Computed values

Formula	Symmetry	Case	Theory	Remark	Result	measured
ZrTaAlC	P63mc	-	SCAN+rVV10	-	atomic volume 15.4 Å³ per atom	-
CuMgAgSe$_{2}$	P2/c	-	MS-B86bl	-	hole effective mass (harmonic mean over directions) 0.587 m_e	-
TlSnCsCl$_{6}$	P312	-	PET-MAD-S 1.6+D3(BJ) (machine-learned potential)	-	lowest q = 0 optical phonon frequency ν$_{opt}$ (minus sign if imaginary) -38.87 1/cm	-
AlYN$_{2}$	C2/m	-	DFT (PBEsol)	-	theoretical direct band gap 1.994 eV	-
In$_{4}$Co	Pm$\bar{3}$m	-	DFT (PBEsol)	-	lowest q = 0 optical phonon frequency ν$_{opt}$ (minus sign if imaginary) 35.74 1/cm; electron-phonon coupling parameter 0.585; electronic mean free path at T = 300 K 5.258 nm	-
CaGeN	P4/nmm	+2% uniaxial strain along [001]	DFT (r2SCAN)	without LO-TO splitting	highest optical phonon frequency at Γ 716 1/cm	-
ZnTe (zinc telluride)	P6$_{3}$/mmc	-	DFT (r2SCAN)	-	atomic volume 23.7 Å³ per atom	ZnTe (F-43m): volume 28.22 Å³/atom (diffraction)
Al$_{3}$RuTa$_{2}$	P6$_{3}$/mmc	-	MACE-MPA-0 (machine-learned potential)	-	incompressibility 182 GPa	-
Ti$_{2}$HfGeC$_{4}$	P3m1	-	PET-OMat-S (machine-learned potential)	without LO-TO splitting	highest optical phonon frequency at Γ 686 1/cm	-
AgHf$_{3}$	P4/mmm	-	hybrid DFT (HSE06)	-	average DOS within approximately ±0.2 eV of the Fermi level 0.548 states/eV per atom; modulus of rigidity (Hill average) 56.53 GPa; E$_{Hill}$ 144.2 GPa; second-order elastic constant C$_{11}$ 193.3 GPa; second-order elastic constant C$_{12}$ 53.37 GPa; second-order elastic constant C$_{13}$ 79.35 GPa	-
MgCd$_{2}$SeTe$_{2}$	C2	-	optPBE-vdW	-	hole effective mass (harmonic mean over directions) 0.436 m_e	-
V2In	I4/mmm	-3% biaxial strain in the (001) plane, other dimensions held	hybrid DFT (HSE06)	-	average DOS within approximately ±0.2 eV of the Fermi level 0.407 states/eV per atom; average Fermi velocity 5.731 10⁵ m/s; elastic strain energy 36.91 meV/atom; average in-plane stress (tensile positive) -13.44 GPa	-
Al$_{3}$PdHf$_{2}$	R$\bar{3}$m	-	DFT (PBEsol)	-	in-plane ρ$_{0}$ × λ (⊥ c) 17.85 10⁻¹⁶ Ω m²; (ρλ)_c 11.18 10⁻¹⁶ Ω m²; ν (Hill average) 0.250; v$_{L}$ (polycrystal) 5.314 km/s; transverse elastic wave velocity in the polycrystal 3.069 km/s; Debye characteristic temperature from elastic data 397.1 K	-
TiHfO	P3m1	-	DFT (PBEsol)	-	average DOS within approximately ±0.2 eV of the Fermi level 0.319 states/eV per atom; average Fermi velocity 4.577 10⁵ m/s	-
ZrHfSe$_{3}$Te	P3m1	-	hybrid DFT (HSE06)	-	average DOS within approximately ±0.2 eV of the Fermi level 0.091 states/eV per atom	-
GaAl$_{2}$Ag$_{3}$Sc$_{3}$Li$_{3}$	Imm2	(001) in-plane biaxial strain of -0.5%	DFT (r2SCAN)	-	lowest q = 0 optical phonon frequency ν$_{opt}$ (minus sign if imaginary) 74.75 1/cm	-